{"formula": "lutetium aluminum chloride LuAlCl6", "sg": "C2", "xc": "PET-OMat-S+D3(BJ) (machine-learned potential)", "volume [A^3/atom]": 25.2}
{"formula": "Ga3 In3 N1 P1 Sb4", "sg": "Pmm2", "xc": "LDA", "volume [A^3/atom]": 25.9}
{"formula": "barium yttrium tantalate", "sg": "C2/m", "xc": "HSE06", "volume [A^3/atom]": 15.0}
{"formula": "magnesium silver aluminum telluride Mg2AgAlTe4", "sg": "I-42m", "xc": "r²SCAN", "volume [A^3/atom]": 32.2}
{"formula": "zirconium palladium arsenide Zr3Pd4As4", "sg": "I-42m", "xc": "PET-OMAD-S (machine-learned potential)", "volume [A^3/atom]": 19.7}
{"formula": "strontium titanium aluminum oxide Sr3TiAl2O9", "sg": "P-3m1", "case": "+1% isotropic strain within the (0001) plane", "xc": "GGA-PBEsol", "volume [A^3/atom]": 11.3}
{"formula": "wurtzite boron phosphide", "expt.": "BP (F-43m): volume = 11.77 Å³/atom (diffraction)", "xc": "LDA", "volume [A^3/atom]": 11.3}
{"formula": "W3MoRu2", "sg": "P4/mmm", "xc": "SCAN", "volume [A^3/atom]": 14.8}
{"formula": "intermetallic BaLaZn4", "sg": "P6/mmm", "xc": "PET-OMat-S (machine-learned potential)", "volume [A^3/atom]": 26.0}
{"formula": "intermetallic LiTaIrAl", "sg": "F-43m", "xc": "PET-MAD-S 1.6 (machine-learned potential)", "volume [A^3/atom]": 14.4}
{"formula": "nickel carbide", "sg": "R-3c", "xc": "MS0", "volume [A^3/atom]": 9.5}
{"formula": "hafnium palladium germanide HfPdGe2", "sg": "P4/mmm", "xc": "GGA-PBEsol", "volume [A^3/atom]": 16.3}
{"formula": "S2 Se4 Sn1 Zr2", "sg": "P3m1", "xc": "MACE-MPA-0+D3(BJ) (machine-learned potential)", "volume [A^3/atom]": 24.0}
{"formula": "barium copper oxide Ba2CuO3", "sg": "Immm", "case": "+0.75% isotropic strain within the (001) plane", "xc": "MACE-MPA-0 (machine-learned potential)", "volume [A^3/atom]": 17.7}
{"formula": "trigonal lithium niobate", "case": "+1% isotropic strain within the (0001) plane", "expt.": "unstrained LiNbO3 (R3c): volume = 10.61 Å³/atom (293 K, diffraction)", "xc": "r²SCAN+rVV10", "volume [A^3/atom]": 10.6}
{"formula": "intermetallic Pd4Au", "sg": "Immm", "xc": "PET-OMAD-S (machine-learned potential)", "volume [A^3/atom]": 15.0}
{"formula": "Hg1 Lu1 O1 S1", "sg": "Cmme", "xc": "SevenNet-0 (machine-learned potential)", "volume [A^3/atom]": 18.6}
{"formula": "I1 Li6 O5 P1", "sg": "F-43m", "xc": "HSE06", "volume [A^3/atom]": 11.4}
{"formula": "rubidium lithium palladium fluoride RbLiPdF6", "sg": "P312", "xc": "r²SCAN+D3(BJ)-ATM", "volume [A^3/atom]": 16.0}
{"formula": "intermetallic ZrSn2Ga", "sg": "I4/mmm", "xc": "GGA-PBEsol", "volume [A^3/atom]": 21.1}
{"formula": "intermetallic NiCu2", "sg": "Cmcm", "xc": "r²SCAN+rVV10", "volume [A^3/atom]": 10.9}
{"formula": "Au3CuAg2", "sg": "C2/m", "xc": "HSE06", "volume [A^3/atom]": 16.7}
{"formula": "Heusler TiPd2Sn", "sg": "Fm-3m", "xc": "r²SCAN", "volume [A^3/atom]": 16.5}
{"formula": "calcium chromium manganese phosphide CaCrMnP2", "sg": "I-4m2", "case": "+1.5% isotropic strain within the (100) plane", "xc": "r²SCAN", "remark": "doubtful", "volume [A^3/atom]": 16.9}
{"formula": "Cd1 Mg1 S2 Se2 Zn2", "sg": "C2", "case": "-2.25% isotropic strain within the (001) plane", "xc": "HISS", "volume [A^3/atom]": 22.7}
{"formula": "CsK3Cl4", "sg": "Cmmm", "case": "+4.5% biaxial strain in the (010) plane", "xc": "PET-OMAD-S (machine-learned potential)", "volume [A^3/atom]": 35.7}
{"formula": "Ge2Sn3", "sg": "R3m", "case": "+3% biaxial strain in the (0001) plane", "xc": "PET-OMAD-S (machine-learned potential)", "volume [A^3/atom]": 31.0}
{"formula": "intermetallic CrMnAl", "sg": "I4mm", "xc": "LDA", "volume [A^3/atom]": 11.4}
{"formula": "Ca1 Cl1 In1 O2", "sg": "C2/m", "xc": "LDA", "volume [A^3/atom]": 17.4}
{"formula": "delafossite ScCuO2", "sg": "R-3m", "case": "-1.6% axial strain in the [1-100] direction", "expt.": "unstrained ScCuO2 (R-3m): volume = 12.75 Å³/atom (diffraction)", "xc": "r²SCAN+D3(BJ)-ATM", "volume [A^3/atom]": 12.5}
{"formula": "Cd2 Pb2 S3 Te1", "sg": "Pm", "case": "+4.5% axial strain in the [010] direction", "xc": "vdW-DF3-opt1", "volume [A^3/atom]": 29.8}
{"formula": "gold silver antimonide AuAgSb4", "sg": "P2/m", "xc": "optPBE-vdW", "volume [A^3/atom]": 26.4}